columbium (Fm3̄m) by SevenNet-l3i5 (machine-learned potential) -> average volume per atom 18.9 Å³/atom; vs experimental value: Nb (Im-3m): volume 18.07 Å³/atom (diffraction)
WO3 (P-421m) by PET-MAD-S 1.6 (machine-learned potential) -> average volume per atom 13.9 Å³/atom; vs experimental value: WO3 (P21/c): volume 13.24 Å³/atom (diffraction)
ordered Zr₀.₂₅Ti₀.₇₅Si₀.₇₅Ge₀.₂₅ (Pm) by r2SCAN -> average volume per atom 15.8 Å³/atom
Y₂ZnO₄ (R3m), (112̄0) plane strained biaxially by -3% by PBE -> average volume per atom 14.3 Å³/atom
Sc₄Mn₇Al (P3̄m1), -1% axial strain in the [112̄0] direction by r2SCAN -> average volume per atom 14.0 Å³/atom
LuCuNI (P3m1) by PET-OMat-S (machine-learned potential) -> average volume per atom 20.1 Å³/atom
wurtzite GaSb (P63mc), at 2 GPa by PET-OMAD-S (machine-learned potential) -> average volume per atom 27.4 Å³/atom
WRuN₂ (P6₃/mmc) by PBEsol -> average volume per atom 9.9 Å³/atom
L12 VIr₃ by MACE-MPA-0 (machine-learned potential) -> average volume per atom 14.2 Å³/atom; vs experimental value: volume 13.83 Å³/atom (diffraction)
HfMo₃N₄ (P2/m) by PET-MAD-S 1.6 (machine-learned potential) -> average volume per atom 10.5 Å³/atom
YAl₂Cu₃O₆ (C2/m) by PBE+U -> average volume per atom 12.0 Å³/atom
La₄FeRu₃Si₄ (I4̄2m) by SevenNet-l3i5 (machine-learned potential) -> average volume per atom 21.2 Å³/atom